* Ga$_6$As$_5$Sb [P3m1, trigonal], constrained to the Al$_6$As$_5$Sb lattice: r2SCAN+D3(BJ) (remark: doubtful: the gap is so narrow that the bands may be crossed or inverted) calculated smallest valence-to-conduction band gap at the same k-point 0.060 eV
* C$_3$H$_5$N$_9$ [P$\bar{1}$, triclinic]: rVV10 calculated smallest valence-to-conduction band gap at the same k-point 3.175 eV
* Rb2MgIBr3 [Immm]: GW (G0W0 from HSE06) calculated smallest valence-to-conduction band gap at the same k-point 6.283 eV
* Xe [Im$\bar{3}$m, cubic], pressurized to 0.5 GPa: HSE06+D3 calculated smallest valence-to-conduction band gap at the same k-point 7.401 eV, median of the optical transition energies 11.30 eV; vs measured: Xe (Fm-3m) at ambient pressure: band gap 9.3 eV (exciton series limit in absorption and reflection)
* Ba3SiSe [Imma]: SG4 calculated smallest valence-to-conduction band gap at the same k-point 0.259 eV
* CuGePS [R3m, rhombohedral], shear strain of +1.5% between the [0001] and [1$\bar{1}$00] directions: DFT-HSE06 calculated smallest valence-to-conduction band gap at the same k-point 0.643 eV, E$_{strain}$ 0.561 meV per atom, shearing stress 0.630 GPa
* Se [C2/c, monoclinic]: M05 calculated smallest valence-to-conduction band gap at the same k-point 2.950 eV; vs measured: Se (P3221): smallest direct gap 1.95 eV (at an unstated temperature)
* Ga7P2As3Sb2 [Cm]: DFT-HSE06 calculated smallest valence-to-conduction band gap at the same k-point 0.936 eV, median of the optical transition energies 4.519 eV
* ordered Sn$_{0.25}$Ge$_{0.5}$Si$_{0.25}$Se$_2$ [P$\bar{4}$, tetragonal], (100) in-plane biaxial strain of +1%, no out-of-plane cell relaxation: DFT-HSE06 calculated smallest valence-to-conduction band gap at the same k-point 2.731 eV, E$_{strain}$ 0.766 meV per atom, ⟨σ$_∥$⟩ (tension positive) 0.481 GPa
* ordered TiAuAl$_{0.5}$In$_{0.5}$ [P$\bar{4}$m2, tetragonal]: DFT-HSE06 calculated smallest valence-to-conduction band gap at the same k-point 0.892 eV, Hill-averaged shear modulus G$_H$ 56.00 GPa, Young's modulus (Voigt–Reuss–Hill average) 146.4 GPa, c$_{11}$ 211.8 GPa, c$_{12}$ 68.65 GPa, c$_{13}$ 100.3 GPa
* CaF$_2$ [P6$_3$/mmc, hexagonal], pressurized to 8 GPa: DD-RSH-CAM calculated smallest valence-to-conduction band gap at the same k-point 12.13 eV; vs measured: CaF2 (Fm-3m) at ambient pressure: smallest direct gap 12.1 eV (far-UV reflectance)
* urea (CH$_4$N$_2$O) [P$\bar{4}$2$_1$m, tetragonal]: HSE06+D3 calculated smallest valence-to-conduction band gap at the same k-point 6.695 eV, direction-averaged hole mass m$_h$ (harmonic mean) 4.724 mₑ; vs measured: optical gap 6.18 eV (optical data)
* Cs2BiSbO4 [C2]: GW (G0W0 from HSE06) calculated smallest valence-to-conduction band gap at the same k-point 4.123 eV
* enargite-type Cu$_3$PSe$_4$, under uniaxial strain of +1% in the [100] direction: DFT-HSE06 (remark: doubtful: the result may owe much to the strain of another method's geometry) calculated smallest valence-to-conduction band gap at the same k-point 1.119 eV; vs measured: unstrained Cu3PSe4 (Pmn21): band gap 1.35 eV (optical band gap)
* NbInO$_4$ [C2/c, monoclinic]: DFT-HSE06 calculated smallest valence-to-conduction band gap at the same k-point 3.980 eV, median of the optical transition energies 8.996 eV
* B-type Sc$_2$O$_3$ [C2/m, monoclinic], pressurized to 3 GPa: DFT-r2SCAN calculated smallest valence-to-conduction band gap at the same k-point 4.342 eV; vs measured: Sc2O3 (bixbyite, Ia-3) at ambient pressure: band gap 6.3 eV
* Al$_2$B$_4$N$_3$As$_3$ [Amm2, orthorhombic], constrained to the Ga$_2$B$_4$N$_3$As$_3$ lattice: TASK calculated smallest valence-to-conduction band gap at the same k-point 1.312 eV
* scheelite-type TcKO$_4$, (001) in-plane biaxial strain of +1.6%, no out-of-plane cell relaxation: DFT-HSE06 calculated smallest valence-to-conduction band gap at the same k-point 4.820 eV
* gamma-GaSe [R3m], +2.4% uniaxial strain along [1-100]: HSE06+D3 calculated smallest valence-to-conduction band gap at the same k-point 1.641 eV, E$_{strain}$ 3.725 meV per atom, applied uniaxial stress (σ > 0 for tension) 2.115 GPa; vs measured: unstrained GaSe (R3m): band gap 2.0 eV
* C$_{16}$H$_{12}$N$_8$Se$_2$ [P$\bar{1}$, triclinic], pressurized to 1.5 GPa: DFT (LDA) calculated smallest valence-to-conduction band gap at the same k-point 1.885 eV
* AlNi$_2$Hf$_2$As [I$\bar{4}$2d, tetragonal]: DFT-HSE06 calculated smallest valence-to-conduction band gap at the same k-point 0.753 eV
* SiO2 [P21], +4.5% shear strain between [100] and [010]: DFT-PBEsol calculated smallest valence-to-conduction band gap at the same k-point 5.583 eV; vs measured: unstrained SiO2 (P42/mnm): optical gap 8.75 eV (single crystal, 290 K, optical absorption threshold)
* ScCs$_2$I$_5$ [P4/mmm, tetragonal], under uniaxial strain of +0.75% in the [001] direction: DFT-HSE06 calculated smallest valence-to-conduction band gap at the same k-point 3.137 eV, E$_{strain}$ 0.232 meV per atom, applied uniaxial stress (σ > 0 for tension) 0.202 GPa
* Al$_5$GaP$_4$As$_2$ [Cm, monoclinic], (001) in-plane biaxial strain of +2%, no out-of-plane cell relaxation: DFT-r2SCAN calculated smallest valence-to-conduction band gap at the same k-point 1.823 eV
* CBr2Se4 [Pna21]: GW (G0W0 from r2SCAN) calculated smallest valence-to-conduction band gap at the same k-point 2.816 eV
* Cs2NaYbCl6 [Fm-3m], -1.2% biaxial strain in the (001) plane: DFT-HSE06 (remark: 4f levels left out) calculated smallest valence-to-conduction band gap at the same k-point 6.838 eV, E$_{strain}$ 1.402 meV per atom, ⟨σ$_∥$⟩ (tension positive) -0.550 GPa
* TiSn3S7Se [R3m]: GW (G0W0 from HSE06) calculated smallest valence-to-conduction band gap at the same k-point 1.649 eV
* chalcopyrite InCuS$_2$, pressurized to 1.5 GPa: DFT-HSE06 calculated smallest valence-to-conduction band gap at the same k-point 1.388 eV; vs measured: InCuS2 (tetragonal, I-42d) at ambient pressure: band gap 1.5 eV (direct)
* BeCd3S4 [I-42m]: GLLB-SC calculated smallest valence-to-conduction band gap at the same k-point 3.079 eV
* C$_4$H$_8$N$_{10}$O$_8$ [P$\bar{1}$, triclinic], pressurized to 1.5 GPa: HSEsol calculated smallest valence-to-conduction band gap at the same k-point 3.769 eV, direction-averaged hole mass m$_h$ (harmonic mean) 4.292 mₑ
* BiNa$_2$LaS$_4$ [P2/m, monoclinic]: vdW-DF-cx calculated smallest valence-to-conduction band gap at the same k-point 2.174 eV
* hexachlorobenzene (C$_6$Cl$_6$), (100) in-plane biaxial strain of +1%, no out-of-plane cell relaxation: HSE06+D3 calculated smallest valence-to-conduction band gap at the same k-point 4.664 eV, E$_{strain}$ -0.040 meV per atom, ⟨σ$_∥$⟩ (tension positive) 0.117 GPa